Sr7Pt8GaOF47 in P1 by r2SCAN0 -> E_f -2.58 eV atom⁻¹
In10Ga4Se21 in P31c by r2SCAN+rVV10 -> crystallographic density Dx 5.41 g/cm^3, decomposition energy ΔEd (compound minus competing phases) 19 meV atom⁻¹, cohesive energy (E_coh) 3.39 eV atom⁻¹
NdMg35B72 in P6/mmm by r2SCAN -> E_f -0.18 eV atom⁻¹
(321)-oriented SnSi9 surface in I-4 by r2SCAN (remark: may be polar) -> surface formation energy 1.50 J m⁻²
MgNiO3 in C2/m by r2SCAN+rVV10 -> crystallographic density Dx 4.38 g/cm^3, decomposition energy ΔEd (compound minus competing phases) 45 meV atom⁻¹, cohesive energy (E_coh) 4.80 eV atom⁻¹
NaAgSiS3 in P21, spin polarization neglected by r2SCAN+rVV10 -> volume per atom 21.4 Å³ per atom
SrIn2S4 (strontium indium sulfide) in Cccm by r2SCAN -> volume per atom 26.3 Å³ per atom; vs expt.: SrIn2S4 (Fddd): volume = 25.66 Å³/atom (diffraction)
Cu55Au4Si7 in P-1 by r2SCAN -> crystallographic density Dx 9.42 g/cm^3, decomposition energy ΔEd (compound minus competing phases) 33 meV atom⁻¹, cohesive energy (E_coh) 3.97 eV atom⁻¹, Fermi-level density of states 0.27 per eV per atom